{"compound": "Ga4BP5", "space_group": "R3m", "method": "PET-OMat-S (machine-learned potential)", "wavenumber of the lowest-lying optical phonon at the Brillouin zone centre (negative if imaginary) [cm-1]": 60.05}
{"compound": "CdCoF5", "space_group": "Immm", "system": "spin-paired calculation", "method": "DFT (LDA)", "N(E) within ~0.4 eV of EF [states/eV per atom]": 0.839}
{"compound": "Nb3TeBr7", "space_group": "P3m1", "method": "r2SCAN+D3(BJ)", "theoretical density [g/cc]": 5.356, "average nearest-neighbor distance [angstrom]": 2.632, "a-axis lattice constant [angstrom]": 7.184, "c-axis lattice parameter [angstrom]": 6.699, "average Br-site bond length (first coordination sphere) [angstrom]": 2.668}
{"compound": "Zr2CoPtCu2In2", "space_group": "P-4m2", "method": "DFT-PBEsol", "cell volume per atom [Å³ per atom]": 16.2}
{"compound": "2H-SrNiO3", "system": "uniaxial strain ∥ [1-100]: +3%", "method": "DFT-PBEsol", "cell volume per atom [Å³ per atom]": 11.9}
{"compound": "cinnabar-type HgSe", "space_group": "P3221", "system": "applied [11-20]–[1-100] shear of +3.6%", "method": "r2SCAN+D3(BJ)", "remark": "doubtful: two programs disagree under rev-vdW-DF2", "average nearest-neighbor distance [angstrom]": 2.526, "shortest Se–X distance (X in the first shell) [angstrom]": 2.525, "maximum first-shell bond length around selenium [angstrom]": 2.531}
{"compound": "ZrNb2MoS8", "space_group": "P3m1", "method": "r2SCAN+D3(BJ)", "N(E) within ~0.4 eV of EF [states/eV per atom]": 0.415}
{"compound": "Al2SbBi", "space_group": "P-4m2", "method": "DFT-r2SCAN", "Hill-averaged shear modulus GH [GPa]": 29.40, "E_Hill [GPa]": 73.83, "second-order elastic constant C11 [GPa]": 95.12, "second-order elastic constant C12 [GPa]": 19.35, "second-order elastic constant C13 [GPa]": 36.60}
{"compound": "Ga2AlN2Sb", "space_group": "P63mc", "system": "under an applied pressure of 1.5 GPa", "method": "r2SCAN+D3(BJ)", "cell volume per atom [Å³ per atom]": 15.8}
{"compound": "Mo3Cr5", "space_group": "P4/mmm", "method": "PET-OMat-S (machine-learned potential)", "formation energy per atom [eV atom⁻¹]": 0.07}
{"compound": "PtS2", "space_group": "R-3m", "method": "vdW-DF2", "cell volume per atom [Å³ per atom]": 23.3, "experiment": "PtS2 (P-3m1): volume 18.26 Å³/atom (diffraction)"}
{"compound": "Nb3MoC4", "space_group": "I4/mmm", "method": "DFT-HSE06", "formation energy per atom [eV atom⁻¹]": -0.46}
{"compound": "Ca3Ag2Sn", "space_group": "P4/mmm", "method": "DFT-r2SCAN", "N(E) within ~0.2 eV of EF [states/eV per atom]": 0.503}
{"compound": "Na2Ba2UO2S4", "space_group": "P-1", "system": "+3% biaxial strain in the (001) plane", "method": "DFT-r2SCAN", "wavenumber of the lowest-lying optical phonon at the Brillouin zone centre (negative if imaginary) [cm-1]": 76.62, "average high-frequency dielectric constant": 4.582, "n∞ (orientational average)": 2.141}
{"compound": "Si2H7NS", "space_group": "Cc", "method": "r2SCAN+rVV10", "average Si-site bond length (2 nearest neighbors) [angstrom]": 1.485}
{"compound": "TiMoNiGa5", "space_group": "Pmm2", "method": "DFT-r2SCAN", "N(E) within ~0.2 eV of EF [states/eV per atom]": 0.617}
{"compound": "SnGe3Se3Te", "space_group": "Amm2", "method": "DFT-PBEsol", "wavenumber of the lowest-lying optical phonon at the Brillouin zone centre (negative if imaginary) [cm-1]": 18.83}
{"compound": "CuNiS2", "space_group": "P63/mmc", "method": "DFT-PBEsol", "N(E) within ~0.2 eV of EF [states/eV per atom]": 0.610}
{"compound": "Sr2ZrTiN4", "space_group": "P4mm", "method": "DFT-HSE06", "theoretical density [g/cc]": 4.921, "average nearest-neighbor distance [angstrom]": 2.117, "a-axis lattice constant [angstrom]": 3.946, "c-axis lattice parameter [angstrom]": 8.026, "average Sr-site bond length (first coordination sphere) [angstrom]": 3.008}
{"compound": "Hf3ZrS8", "space_group": "C2/m", "method": "r2SCAN+D3(BJ)", "relative energy vs. R-3m ordering [meV atom⁻¹]": 0.002}
{"compound": "FeRh4ZnSn2", "space_group": "P4/mmm", "method": "DFT-HSE06", "remark": "not the ground state", "N(E) within ~0.2 eV of EF [states/eV per atom]": 0.306, "electron spin polarization in an energy window around EF [%]": -39.95, "largest atomic spin magnetic moment [μB]": 3.647}
{"compound": "BiAs2InSe2Te4", "space_group": "Pm", "system": "(001) biaxial strain, ε = +3%", "method": "sX-LDA", "theoretical band gap [eV]": 0.32}
{"compound": "Y2SnC", "space_group": "P63/mmc", "system": "uniaxial strain ∥ [11-20]: -3.6%", "method": "DFT-r2SCAN", "cell volume per atom [Å³ per atom]": 22.0}
{"compound": "Mg3NbIr4", "space_group": "Cmmm", "method": "HISS", "remark": "doubtful: it includes the strain energy of another functional's geometry", "relative energy vs. P4/mmm ordering [meV atom⁻¹]": 18.06}
{"compound": "CH3BrClF", "space_group": "Pnma", "method": "r2SCAN+rVV10", "formation energy per atom [eV atom⁻¹]": -0.46}
{"compound": "Fe2PtAl3", "space_group": "P4/mmm", "method": "HLE17", "magnetic moment [μ_B/atom]": 0.57}
{"compound": "C6H11NS5", "space_group": "P1", "method": "r2SCAN+D3(BJ)", "Hill-averaged shear modulus GH [GPa]": 5.27, "E_Hill [GPa]": 13.64, "ν_VRH": 0.293}
{"compound": "InB3N4", "space_group": "Amm2", "method": "DFT-HSE06", "theoretical band gap [eV]": 1.94}
{"compound": "BeHg3Te3S", "space_group": "R3m", "method": "DFT-HSE06", "average electron effective mass [m_e]": 0.09}
{"compound": "Pb2Zr3O8", "space_group": "C2/m", "method": "optPBE-vdW", "theoretical band gap [eV]": 3.31}
{"compound": "EuHg", "space_group": "Pm-3m", "method": "DFT-PBEsol", "theoretical density [g/cc]": 10.70, "average nearest-neighbor distance [angstrom]": 3.287, "a-axis lattice constant [angstrom]": 3.796, "average Hg-site bond length (9 nearest neighbors) [angstrom]": 3.344, "experiment": "a = 3.88 Å (diffraction)"}
{"compound": "LiPAsN", "space_group": "I212121", "method": "DFT-r2SCAN", "average electron effective mass [m_e]": 0.41}